rev-vdW-DF2 predicts that MnCrS4 [P-3m1] (2 + 2 superlattice) has a formation energy per atom of -0.73 eV atom⁻¹.
DFT (LDA) gives a sheet of TaSe2 (two layers, turned 180°, Se over Se) a mean density of states in a window of roughly ±0.2 eV centred on EF of 0.575 states/eV per atom.
HSE06+D3 predicts that ZrCl2Br2 [P2/c] (remark: doubtful: two programs disagree under rev-vdW-DF2) has a lattice parameter b of 8.162 Å.
RS-DDH gives potassium metatantalate (KTaO₃) [Pm3̄m] a computed band-gap energy of 3.72 eV. Measurements on KTaO3 (Pm-3m) find a band gap of 3.5 eV (perovskite).
DFT-HSE06 gives Mg3Cd3S2Te4 [Cm] a formation energy per atom of -0.91 eV atom⁻¹.
r²SCAN+D3(BJ) predicts that Ag₂Mg₂AsP [P4/nmm] (4:4 superlattice) has an average volume per atom of 17.9 A^3/atom.
DFT-PBEsol gives VCrN [P31m] (1 + 1 superlattice) an average volume per atom of 9.7 A^3/atom.
SevenNet-l3i5 (machine-learned potential) gives ordered Mo₀.₅W₀.₅B₂ [R3̄m] (2:2 superlattice) a G_VRH of 127.7 GPa, a Young's modulus (Voigt–Reuss–Hill average) of 339.1 GPa, a second-order elastic constant C11 of 481.2 GPa, a second-order elastic constant C12 of 234.6 GPa, a second-order elastic constant C13 of 232.9 GPa and a second-order elastic constant C33 of 612.8 GPa.
OFR2 predicts that Au₃Rb₂CsAs₂ [R3̄m] (remark: doubtful) has a CBM effective mass of 0.34 mₑ.
DFT-PBEsol predicts that GaAgPd₂ [P4/mmm] has a formation energy per atom of -0.46 eV atom⁻¹.
DFT-PBEsol gives ZnAuLa₂SiGe [P6̄m2] (1:1 superlattice) an average volume per atom of 22.6 A^3/atom.
HISS gives ScCoBC [Pmm2] (3 + 3 superlattice) a mean density of states in a window of roughly ±0.4 eV centred on EF of 0.270 states/eV per atom.
WC gives RhAl2 [Fm-3m] an average volume per atom of 16.6 A^3/atom.
optPBE-vdW gives Ni6MnBi [Fm-3m] (1 + 1 superlattice) a magnetic moment per atom of 0.59 μB/atom.
TM gives fluorite-type tin(IV) oxide an average volume per atom of 11.1 A^3/atom. As measured, SnO2 (P42/mnm) has a volume of 11.97 Å³/atom (diffraction).
DFT-r2SCAN gives SnAlAg₂Co₄ [P4/mmm] (1:1 superlattice) (remark: doubtful: it relaxed to a cell whose proportions differ from the given one's by over 8%) a mean density of states in a window of roughly ±0.4 eV centred on EF of 0.571 states/eV per atom, a spin polarization P close to the Fermi level of -40.28 %, a largest single-site spin moment (m_max) of 1.579 μ_B and an atomic orbital magnetic moment (most magnetic element) of 0.082 μ_B.
DFT-r2SCAN predicts that PdNiTl₂Cs₂Se₄ [Pmn2₁] (2:2 superlattice) has a CBM effective mass of 0.64 mₑ.
DFT-PBEsol predicts that PtCo3 [Pm-3m] has a mean density of states in a window of roughly ±0.4 eV centred on EF of 1.172 states/eV per atom, a spin polarization P close to the Fermi level of -56.61 % and a largest single-site spin moment (m_max) of 1.729 μ_B.
DFT-PBEsol predicts that InFe₂ [P3̄m1] has an average volume per atom of 14.0 A^3/atom.
DFT (LDA) gives a 2D form of GaNi₃Te₂ (bilayer, 180° twist, Te on top of Ga) a computed band-gap energy of 0.00 eV.
DFT-r2SCAN predicts that Ni₃Mo [P4/mmm] (remark: doubtful) has a spin polarization P close to the Fermi level of -47.58 % and a largest single-site spin moment (m_max) of 0.708 μ_B.
DFT-PBEsol predicts that Ba₂CPNIBr [Cm] (1:1 superlattice) has a CBM effective mass of 1.12 mₑ.
WC predicts that Ta4WRu [P4/mmm] has a mean density of states in a window of roughly ±0.4 eV centred on EF of 0.564 states/eV per atom.
PET-MAD-S 1.6 (machine-learned potential) gives TiAg3 [Pmmn] an average volume per atom of 16.9 A^3/atom.
DFT-r2SCAN predicts that GaNbTa [I4mm] has a mean density of states in a window of roughly ±0.4 eV centred on EF of 0.788 states/eV per atom.
DFT-r2SCAN predicts that ordered Si₀.₅Ge₀.₅O₂ [P2₁] (4:4 superlattice) has an average volume per atom of 14.5 A^3/atom.
BLYP gives In₄RhPt [Pmmn] (2:2 superlattice) a computed band-gap energy of 0.00 eV.
MACE-MPA-0 (machine-learned potential) predicts that AuPd₂Ni₂ [Pmmn] (2:2 superlattice) has a G_VRH of 50.01 GPa, a Young's modulus (Voigt–Reuss–Hill average) of 135.5 GPa, an isotropic Poisson ratio (VRH) of 0.355, a polycrystalline longitudinal elastic wave velocity vl of 4.263 km s⁻¹, a transverse sound velocity vt of the polycrystalline aggregate of 2.023 km s⁻¹ and an elastic Debye temperature θD of 279.0 K.
DFT-HSE06 gives Cu₂SnIn [P3̄m1] (2:2 superlattice) a formation energy per atom of -0.01 eV atom⁻¹.
PBEsol+DMFT gives Cr₄TaHf [F4̄3m] a largest screened d-shell local moment in the paramagnetic phase of 0.149 μ_B, a largest equal-time local magnetic moment of any d shell of 1.998 μ_B and an effective mass enhancement of 1.224.
DFT-HSE06 predicts that AuNiZrSi₂ [I4̄m2] has a mean density of states in a window of roughly ±0.4 eV centred on EF of 0.267 states/eV per atom.
PBEsol+DMFT gives MoSnO₄ [I4₁md] a largest screened d-shell local moment in the paramagnetic phase of 1.758 μ_B and a largest equal-time local magnetic moment of any d shell of 2.164 μ_B.